When orthorhombic WNb3 (space group #67) is calculated with r2SCAN, the volume is 17.4 Å³ per atom.

We ran r2SCAN on the monoclinic Ta6O(110) surface (space group #12) and found that its surface energy is 2.77 J/m².

When orthorhombic SnIn2O5 (space group #63) is calculated with r2SCAN, the volume is 14.1 Å³ per atom.

We ran derived from Berry phases for the Born charges (r²SCAN) on monoclinic Mo2CuO7 (space group #5) and found that its largest principal Born charge of Mo is 9.06 e.

When Au2NbIrTe4 (space group P2/m) (no spin) is calculated with r²SCAN+rVV10, the formation energy is -0.02 eV per atom.

When rhombohedral Ru4Zr3Sc (space group #166) is calculated with r2SCAN, the phonon-limited resistivity at 300 K along the best direction in r2SCAN, with any correction for spin-orbit coupling is 4.18 μΩ cm.

When orthorhombic MnGeO4 (space group #47) is calculated with HSE06, the calculated least direct gap is 2.30 eV and the calculated band gap with spin-orbit coupling is 2.30 eV.

When tetragonal ZnB2O4 (space group #82) is calculated with HSE06, the calculated least direct gap is 7.35 eV.

We ran r²SCAN+rVV10, from the optical spectrum on tetragonal La4Se4I (space group #87) and found that its plasma energy of the free electrons is 3.48 eV.

When hexagonal Hg2Mg (space group #180) is calculated with r2SCAN, the magnetic moment is 0.00 μB per atom.

When LiAl5S8 (space group P-4) is calculated with LDA, the reflectance at 58.4 nm by TDDFT is 7.6 %, the reflectance at 30.4 nm by TDDFT is 0.20 %, the depth of absorption at 58.4 nm by TDDFT is 25.1 nm and the depth of absorption at 30.4 nm by TDDFT is 395.8 nm.

When the tetragonal Tc4VSi3(112) surface (space group #140) is calculated with r2SCAN, the work function is 4.42 eV.

We ran r²SCAN+rVV10 on the rhombohedral SF7B(0001) surface (space group #146) (remark: may be polar) and found that its surface energy is 0.32 J/m².

When hexagonal Pd2Mg3La (space group #191) is calculated with r2SCAN, the largest atomic moment is 0.11 μB, the magnetisation is 0.04 T and the size of the spin polarisation at Fermi level is 4 %.

When tetragonal SnCd4Ge2SiAs8 (space group #81) (wavelength: 850, thickness: 800, diameter: 10, bias: 2.8, gap: HSE06, bands: hse06) is calculated with HSE06, with r²SCAN's spin-orbit correction, the calculated band gap in the photodiode is 0.62 eV.

We ran r2SCAN on YThB5 (space group C2/c) and found that its formation energy is -0.59 eV per atom.

We ran PBEsol on monoclinic Ni12B3P (space group #6) and found that its bulk modulus is 246 GPa.

When cubic Ga12HgCs4Sb6P4 (space group #217) (temperature: 900, bands: hse06, carriers: electrons, doping: 19) is calculated with AMSET without the carriers' screening of phonons (r²SCAN's bands fitted to HSE06's, with spin-orbit coupling), the mobility of electrons at 900 K by AMSET is 84 cm²/(V s), the mobility of electrons at 900 K by AMSET along the second-best axis is 84 cm²/(V s), the share of polar phonons in the pure crystal's scattering of electrons at 900 K is 89 %, the rate at which polar phonons scatter electrons in the pure crystal at 900 K is 45.8 per ps, the mobility with 10¹⁹ electrons per cm³ at 900 K by AMSET is 67 cm²/(V s) and the conductivity with 10¹⁹ electrons per cm³ at 900 K by AMSET is 107 S/cm.

We ran r²SCAN+D4, with independent particles on rhombohedral Mo6W (space group #166) and found that its film's extinction coefficient k at 365 nm is 3.34 and its film's refractive index n at 365 nm is 3.30.

We ran HSE06 on monoclinic VCa5O6 (space group #12) and found that its free path beyond which half of the heat is carried at 300 K by the Boltzmann equation in HSE06 is 63.1 nm and its share of the heat-carrying phonons' scattering that is by four-phonon collisions at 300 K by the Boltzmann equation in HSE06 is 7.2 %.

When AgCuCdGeTe4 (space group I-4) (temperature: 300) is calculated with Boltzmann equation in PET-MAD, on a structure that the potential relaxed and DFT didn't, the share of the lattice thermal conductivity that is tunnelling between modes at 300 K by the Boltzmann equation in a learned potential is 3.05 %, the share of the heat-carrying phonons' scattering that is by four-phonon collisions at 300 K by the Boltzmann equation in a learned potential is 19.7 %, the free path beyond which half of the heat is carried at 300 K by the Boltzmann equation in a learned potential is 91.6 nm, the lattice thermal conductivity along a at 300 K by the Boltzmann equation in a learned potential is 2.68 W/(m K), the lattice thermal conductivity along b at 300 K by the Boltzmann equation in a learned potential is 2.68 W/(m K) and the lattice thermal conductivity along c at 300 K by the Boltzmann equation in a learned potential is 2.72 W/(m K).

When tetragonal CaRb4P (space group #129) is calculated with r2SCAN, the formation energy is -0.45 eV per atom.

We ran r2SCAN on MgC2 (space group P-6m2) and found that its formation energy is 0.77 eV per atom. When MgC2 (tetragonal, P42/mnm) is measured, the formation enthalpy is 87.86 kJ/mol (298.15 K).

We ran r²SCANh on orthorhombic GaSe (space group #58) and found that its volume is 26.2 Å³ per atom. In experiments on GaSe (P63/mmc), the volume is 24.24 Å³/atom (diffraction).